When orthorhombic Cd₃Se₂Te (Cmc2₁, no. 36) (-2.4% uniaxial strain along [100]) is calculated with DFT (r2SCAN), the calculated smallest direct gap is 1.049 eV.

We ran DFT (PBEsol) on monoclinic CsCdI₂Br (C2, no. 5) and found that its highest zone-centre vibration of the computed cell is 149.2 cm⁻¹ and its energy relative to the Pmmm order is 7.589 meV/atom.

We ran PET-OMAD-S (machine-learned potential) on rhombohedral GeSi₉ (R3m, no. 160) (+0.8% uniaxial strain along [0001]) and found that its volume is 20.4 Å³/atom.

When orthorhombic Sn₉Pb₃O₁₆ (C222, no. 21) is calculated with PW91 (remark: doubtful: it includes the strain energy of another functional's geometry), the formation energy is -1.28 eV/atom.

We ran DFT (PBE) on orthorhombic Hf₃ZrO₈ (Amm2, no. 38) (+0.5% uniaxial strain along [001]) and found that its lattice constant a is 3.596 Å, its lattice constant b is 7.189 Å, its lattice constant c is 10.54 Å, its density is 9.201 g/cm³, its mean distance to the nearest neighbour is 2.064 Å and its shortest distance from O to its first shell of neighbours is 2.059 Å.

When monoclinic HfS₃ (P2₁/m, no. 11) (+3% biaxial strain in the (001) plane) is calculated with PBE0, the calculated smallest direct gap is 2.966 eV. Experiment gives HfS3 (monoclinic ZrSe3-type, P21/m) a smallest direct gap of 2.3 eV (nanostructure, UV-vis-NIR absorption).

We ran DFT (PBE) on wurtzite MgO (P6₃mc, no. 186) (-2% biaxial strain in the (10-10) plane) (remark: without LO-TO splitting) and found that its highest zone-center phonon is 532 cm-1. When unstrained MgO (rocksalt, Fm-3m) is measured, the highest zone-centre phonon is 396.5 cm⁻¹ (single crystal, 295 K, infrared reflectance).

We ran optB88-vdW on IrRhCo2 (Cm) (+2% uniaxial strain along [010], other dimensions held) and found that its density of states within about 0.2 eV of the Fermi level is 1.485 states/eV per atom, its mean Fermi velocity is 3.031 10⁵ m/s, its spin polarisation near the Fermi level is -7.27 % and its largest spin moment on one atom is 1.174 μB.

We ran SevenNet-l3i5 (machine-learned potential) on rhombohedral GeSnN₂ (R3̄m, no. 166) and found that its elastic constant C44 is 48.13 GPa, its Poisson's ratio (Hill average) is 0.376, its longitudinal speed of sound in a polycrystal is 6.408 km/s, its transverse speed of sound in a polycrystal is 2.856 km/s and its elastic Debye temperature is 408.9 K.

We ran DFT (PBEsol) on orthorhombic NiAl₆ (Cmcm, no. 63) and found that its density of states within about 0.4 eV of the Fermi level is 0.426 states/eV per atom.

We ran CHGNet 0.3.0 (machine-learned potential) on 2H-CuAlO₂ (P6₃/mmc, no. 194) (-1.5% uniaxial strain along [0001]) and found that its lowest optical phonon at the zone centre (negative if imaginary) is 40.43 cm⁻¹.

We ran DFT (PBE) on SrAu2 (P6/mmm) (-1.5% biaxial strain in the (0001) plane) and found that its lowest optical phonon at the zone centre (negative if imaginary) is 42.96 cm⁻¹.

When CuAu-ordered Ga₂PAs (P4̄m2, no. 115) is calculated with GFN1-xTB (tight binding), the elastic constant C44 is 41.55 GPa, the Poisson's ratio (Hill average) is 0.273, the Vickers hardness (empirical estimate) is 5.065 GPa, the longitudinal speed of sound in a polycrystal is 4.946 km/s, the transverse speed of sound in a polycrystal is 2.763 km/s and the elastic Debye temperature is 321.2 K.

We ran DFT (r2SCAN) on TaNbCo6 (P-6m2) and found that its formation energy is -0.04 eV/atom.

We ran EAM (force field) on PtFe5 (Cmmm) (remark: without LO-TO splitting) and found that its highest zone-center phonon is 328 cm-1.

We ran DFT (r2SCAN) on tetragonal BaFe₂PAs (I4mm, no. 107) (+3.6% uniaxial strain along [110]) and found that its density of states within about 0.2 eV of the Fermi level is 0.544 states/eV per atom, its energy relative to the unstrained cell is 11.51 meV/atom and its uniaxial stress, positive in tension is 5.565 GPa.

We ran DFT (PBEsol) on chalcopyrite NaPN2 (I-42d) (-2.4% biaxial strain in the (001) plane) and found that its hole mass (harmonic mean over directions) is 1.957 m_e, its energy relative to the unstrained cell is 8.500 meV/atom and its mean in-plane stress, positive in tension is -5.178 GPa.

When rhombohedral Li₂BiNbO₆ (R3̄, no. 148) is calculated with DFT (PBE), the elastic constant C13 is 84.00 GPa, the elastic constant C33 is 191.0 GPa, the elastic constant C44 is 86.11 GPa, the Poisson's ratio (Hill average) is 0.241, the longitudinal speed of sound in a polycrystal is 6.069 km/s and the transverse speed of sound in a polycrystal is 3.545 km/s.

When orthorhombic NaH₂AlCO₅ (Imma, no. 74) is calculated with PBE0@PBE, the calculated smallest direct gap is 8.131 eV.

We ran DFT (PBE) on orthorhombic PbZrO₃ (Amm2, no. 38) (+2% uniaxial strain along [010]) and found that its volume is 15.1 Å³/atom. As measured, unstrained PbZrO3 (Amm2) has a volume of 14.36 Å³/atom (diffraction).

We ran PET-OMAD-S (machine-learned potential) on monoclinic Al₄PAs₂Sb (Pm, no. 6) and found that its shear modulus (Hill average) is 33.96 GPa and its Young's modulus (Hill average) is 86.87 GPa.

We ran MACE-MPA-0 (machine-learned potential) on orthorhombic MgPb₂S₂Se (Imm2, no. 44) (+1% biaxial strain in the (100) plane) and found that its volume is 25.6 Å³/atom.

We ran SevenNet-0 (machine-learned potential) on hexagonal Ni₈In₃Bi (P6̄m2, no. 187) (at 1.5 GPa) and found that its volume is 14.3 Å³/atom.

When orthorhombic LiTi₃O₄ (Cmmm, no. 65) (at 20 GPa) is calculated with DFT (r2SCAN), the density of states within about 0.2 eV of the Fermi level is 0.381 states/eV per atom.

When orthorhombic Mg₂GeZnO₄ (Amm2, no. 38) (on the lattice of Mg2CdZnO4) is calculated with DFT (LDA), the calculated band gap is 1.25 eV.

When trigonal TiSn₂S₃Se₃ (P3m1, no. 156) (+2.4% biaxial strain in the (0001) plane) is calculated with PBE+D3(BJ), the energy relative to the unstrained cell is 10.20 meV/atom and the mean in-plane stress, positive in tension is 3.050 GPa.

When cubic K₂TaNbO₆ (Fm3̄m, no. 225) is calculated with hybrid DFT (HSE06), the calculated band gap is 3.08 eV. Experiment gives KTa0.5Nb0.5O3 (alloy) a band gap of 3.6 eV.

When tetragonal SrSbSe₂F (P4/nmm, no. 129) (+2.4% biaxial strain in the (001) plane, other dimensions held) is calculated with r2SCAN+D3(BJ), the energy relative to the unstrained cell is 11.12 meV/atom and the mean in-plane stress, positive in tension is 3.097 GPa.

We ran DFT (PBEsol) on monoclinic PbCa₃O₄ (C2/m, no. 12) (remark: without LO-TO splitting) and found that its highest zone-center phonon is 450 cm-1.

We ran DFT (PBEsol) on tetragonal BaRh₂B₂ (I4/mmm, no. 139) (remark: doubtful: it includes the strain energy of another functional's geometry) and found that its formation energy is -0.48 eV/atom.

We ran PW91 on InGa2AlAs4 (P-4m2) (-2.4% uniaxial strain along [100]) and found that its energy relative to the unstrained cell is 4.522 meV/atom and its uniaxial stress, positive in tension is -2.391 GPa.

When InAl2 (I4/mmm) (at 4 GPa) is calculated with DFT (LDA), the density of states within about 0.2 eV of the Fermi level is 0.410 states/eV per atom.